Simulation summary

r2SCAN run on MoFe4Ge4 [I4/m] finished: shear modulus = 47 GPa, Young's modulus = 117 GPa
r2SCAN+rVV10 run on ZnBe3Te4 [P3m1], (01-11) surface (remark: may be polar) finished: surface energy = 0.51 J/m²
r2SCAN run on MgBeSiC2 [P3m1] finished: volume = 9.5 Å³ per atom
HSE06+D3 run on PbF₃ [R-3, rhombohedral] finished: calculated band gap = 3.87 eV
r2SCAN run on Ni24Ir5 [I-43m], (100) surface finished: surface energy = 2.18 J/m²
r2SCAN+rVV10 run on rubidium bromide [Cmcm, orthorhombic] finished: elongation of the equilibrium shape = 1.12, flatness of the equilibrium shape = 1.07, share of the equilibrium shape on its main form of face = 50 %, mean surface energy of the equilibrium shape = 0.22 J/m², formation energy of a 5 nm particle = -1.899 eV per atom, sphericity of the equilibrium shape = 0.92
r2SCAN run on CoSi4 [I4/mmm], (001) surface, no spin finished: work function = 4.96 eV
r2SCAN+rVV10 run on In₂Sr₃Ge₃O₁₂ (100) surface [Ia-3d, cubic] (remark: may be polar) finished: surface energy = 1.59 J/m²
PBEsol run on Th₂YC₆ [C2/c, monoclinic] finished: shear modulus = 51 GPa, Young's modulus = 133 GPa
r2SCAN+rVV10, against HSE06's band edges run on BeSiAs₂ [Pna2₁, orthorhombic], Hᵢ finished: defect's donor level, below the conduction-band bottom = 1.00 eV, defect's acceptor level, above the valence-band top = 0.54 eV, defect's deepest level, from the nearer band edge = 0.54 eV, formation energy of interstitial H⁺ at the valence-band top = 1.52 eV
PBEsol run on Al₂CoLa [Cmcm, orthorhombic] finished: bulk modulus = 82 GPa
the study of adsorption in HSE06 (starting from r2SCAN's structures) run on Au₂Ag₇ (0001) surface [P-31m, trigonal] finished: adsorption energy of OH by HSE06 = 0.66 eV, adsorption energy of O by HSE06 = 2.72 eV, adsorption energy of O less that of OH by HSE06 = 2.06 eV
HSE06 run on cesium orthotitanate [P2₁/c, monoclinic] finished: calculated least direct gap = 4.54 eV
r2SCAN+rVV10 run on boron nitride (0001) surface [P-62c, hexagonal] finished: ionization potential = 6.08 eV
r2SCAN run on Cu₃Pt₂Li (113) surface [Pmmm, orthorhombic] (remark: on (113), O next to Cu and Li, H to Pt) finished: barrier to splitting adsorbed H2O in r2SCAN = 0.54 eV, transition-state energy for splitting H2O in r2SCAN = -0.09 eV, energy of H2O's fragments side by side in r2SCAN = -1.45 eV
PBEsol run on LiCaLuMgS4 [P2/m] finished: net moment = 0.00 μB per atom
r2SCAN run on Sn₄RhSm₄ (011) surface [Pnma, orthorhombic] finished: work function = 3.14 eV
r2SCAN+rVV10 run on AuCs₂H₂ (310) surface [I4/mmm, tetragonal] (remark: perhaps lowered by a distortion) finished: surface energy = 0.25 J/m²
r2SCAN run on IrNaS₂ (0001) surface [P-3m1, trigonal] finished: ionization potential = 1.76 eV
the study of a defect in DD-RSH-CAM (with r2SCAN+rVV10's lattice and size correction) run on AcSBr [P2₁/c, monoclinic], v_S finished: anion vacancy's donor level below the conduction-band bottom, by DD-RSH-CAM = 1.45 eV, defect's acceptor level by DD-RSH-CAM, above the valence-band top = 4.65 eV, defect's deepest level by DD-RSH-CAM, from the nearer band edge = 2.21 eV
r2SCAN+U run on Fe₅O₈ [C2/m, monoclinic] finished: energy of formation = -1.52 eV per atom
Boltzmann equation in the hybrid HSE06 run on OsSbS [Fdd2, orthorhombic], temperature: 300 finished: mean lattice thermal conductivity at 300 K by the Boltzmann equation in HSE06 = 28.45 W/(m K), lattice thermal conductivity in its worst direction at 300 K by the Boltzmann equation in HSE06 = 24.00 W/(m K), ratio of the best direction's lattice thermal conductivity to the worst's at 300 K by the Boltzmann equation in HSE06 = 1.34, mean width of the phonons, as a share of their frequency, at 300 K by the Boltzmann equation in HSE06 = 0.33 %, share of the lattice thermal conductivity that is tunnelling between modes at 300 K by the Boltzmann equation in HSE06 = 0.58 %
HSE06 run on SnMgLi₂Se₄ [P2₁, monoclinic] finished: calculated least direct gap = 2.74 eV, calculated band gap with spin-orbit coupling = 2.63 eV [observed: SnMgLi2Se4 (orthorhombic diamond-like, Pmn21): band gap 2.62 eV (powder, 300 K, UV-vis-NIR diffuse reflectance); SnMgLi2Se4 (orthorhombic): band gap 2.62 eV]
r2SCAN+rVV10 run on cesium auride [Fm-3m, cubic] finished: volume = 45.5 Å³ per atom [observed: CsAu (Pm-3m): volume 38.60 Å³/atom (293 K, diffraction)]